Calculated properties

formula, space group, functional, average volume per atom [Å³ per atom], measured
Na₅NbO₅, No. 15, r2SCAN meta-GGA, 13.9, volume = 13.87 Å³/atom (diffraction)
Hf₃Sn, No. 194, r2SCAN meta-GGA, 21.4, -
AgZn₃GaS₅, No. 1, r2SCAN meta-GGA, 20.4, -
K2Te, Fm-3m, r2SCAN+rVV10, 44.6, volume = 46.50 Å³/atom (diffraction)
Cu₂SiTe₂S, No. 44, r2SCAN meta-GGA, 22.8, -
Ti2SnO5, Pmmn, HSE06 hybrid DFT, 13.5, -
Ni₅BeB₂, No. 140, r2SCAN meta-GGA, 8.7, -
LuAl₃C₃, No. 194, r2SCAN+rVV10, 12.0, -